First-principles data

- CrAuTe2 (R-3m, no. 166): HSE06 maximum local spin moment 3.364 Bohr magnetons
- γ-Ni2SiO4: PBEsol+U+SOC maximum local spin moment 1.747 Bohr magnetons, largest magnitude of the atomic orbital moment μ_L 0.185 Bohr magnetons; vs measured: Ni2SiO4 (Pnma): ordered moment 2.03 μB (for Ni, 2 K, neutron powder diffraction)
- PuK2Cl6 (C2/m, no. 12): TASK maximum local spin moment 4.476 Bohr magnetons
- RuI3 (P-31m): HISS maximum local spin moment 0.942 Bohr magnetons
- CoCaF4 (I41/a, no. 88), (001)-oriented surface, 10.9 Å thick film: r²SCAN+rVV10 maximum local spin moment 2.639 Bohr magnetons
- Ge2OF4 (Cc, no. 9), neutral F vacancy (site 1 of 4), 28-site supercell: r²SCANh (remark: doubtful: the result may have an error that comes from the set-up or the analysis) maximum local spin moment 0.149 Bohr magnetons
- MnCsBr3 (P63/mmc, no. 194): WC (remark: not the ground state) maximum local spin moment 4.470 Bohr magnetons; vs measured: ordered moment 3.3 μB (for Mn, neutron diffraction)
- ReRb2Cl6 (Fm-3m, no. 225), (111)-oriented surface, 11.5 Å thick film: HSE06 (remark: not the ground state) maximum local spin moment 2.116 Bohr magnetons
- Sc4TiIn5 (P4/mmm), (110) surface, 8.8 Å film: r²SCAN maximum local spin moment 1.198 Bohr magnetons, near-E_F spin polarization -40.62 %
- MnBr2 (P63mc, no. 186), nanosheet, layer count 3: LDA maximum local spin moment 4.276 Bohr magnetons, magnetocrystalline anisotropy energy (MAE, easy axis positive) 0.017 meV/atom, magnetocrystalline anisotropy energy per unit film area (positive for an easy axis) 0.198 mJ/m², orbital magnetic moment of the most magnetic element 0.017 Bohr magnetons
- Ti4Fe5Ga (P4/mmm), (101) surface, 11.4 Å film: r²SCAN+rVV10 (remark: doubtful) maximum local spin moment 3.033 Bohr magnetons
- AlVTi5C3 (R3m, no. 160): r²SCAN (remark: doubtful) maximum local spin moment 1.584 Bohr magnetons
- Bi4CN35 (P1, no. 1): LDA maximum local spin moment 0.311 Bohr magnetons
- V2Sc2O7 (C2/m, no. 12), (010)-oriented surface, 8.9 Å thick film: PBEsol maximum local spin moment 0.748 Bohr magnetons
- CrCa3N3 (Cmcm, no. 63): r²SCAN+rVV10 (remark: doubtful: differences from other cells or methods may come from unequal k-meshes, smearings or other settings) maximum local spin moment 0.778 Bohr magnetons
- OsLi2Cl6 (R-3, no. 148): r²SCAN+SOC maximum local spin moment 1.409 Bohr magnetons, largest magnitude of the atomic orbital moment μ_L 0.462 Bohr magnetons
- K2NiF4-type ZrBa2O4, W-on-Zr substitution, 1 out of 5: r²SCAN (remark: doubtful: differences from other cells or methods may come from unequal k-meshes, smearings or other settings) maximum local spin moment 0.925 Bohr magnetons
- wolframite-type VFeO4, (001)-oriented surface, 4.8 Å thick film: PBEsol (remark: not the ground state; doubtful: the result may have an error that comes from the set-up or the analysis) maximum local spin moment 3.571 Bohr magnetons
- NiK2O2, slab cut parallel to the (110) plane, thickness of about 11 Å, with substitution of the outermost Ni by Mn: r²SCAN maximum local spin moment 4.107 Bohr magnetons
- MgLi2Si (F-43m, no. 216), neutral Li vacancy (next to 4 Li and 4 Mg), 64-site supercell: LDA maximum local spin moment 0.020 Bohr magnetons
- IrCa4O6 (R-3c, no. 167), Ag-on-Ir substitution, 1 out of 4: r²SCAN maximum local spin moment 0.712 Bohr magnetons
- Bi2SrO4 (C2/m, no. 12), Zr-on-Bi substitution (site 2 of 2), 1 out of 8: MGGAC (remark: doubtful: differences from other cells or methods may come from unequal k-meshes, smearings or other settings) maximum local spin moment 0.371 Bohr magnetons
- MoCuO4-III (P-1, no. 2): mBEEF (remark: not the ground state) maximum local spin moment 0.687 Bohr magnetons
- ReMo4S9Te (Cm, no. 8): HSE06+D3(BJ) maximum local spin moment 0.546 Bohr magnetons
- double perovskite Sr2AlTaO6 (Fm-3m), Ga substituting for Ta, 1 in 4: r²SCAN maximum local spin moment 0.194 Bohr magnetons
- Al4Mn3YO12 (Im-3, no. 204): WC (remark: not the ground state) maximum local spin moment 3.196 Bohr magnetons
- CrUO4 (P21/c, no. 14): HSE06 maximum local spin moment 2.390 Bohr magnetons
- scheelite-type USiO4: PBEsol+U maximum local spin moment 2.054 Bohr magnetons
- Fe5O8 (C2/m, no. 12): HSE06 maximum local spin moment 4.185 Bohr magnetons
- ScAg2CoF7 (Imma): r²SCAN+rVV10 (remark: not the ground state) maximum local spin moment 2.656 Bohr magnetons
- RbCsTeF6 (P3, no. 143), neutral Li in an interstitial position, 27-site supercell: HSE06 (remark: doubtful) maximum local spin moment 0.246 Bohr magnetons
- CdBa2H6 (I4/mmm, no. 139), neutral H vacancy (2-fold site), 36-site supercell: mBEEF maximum local spin moment 0.050 Bohr magnetons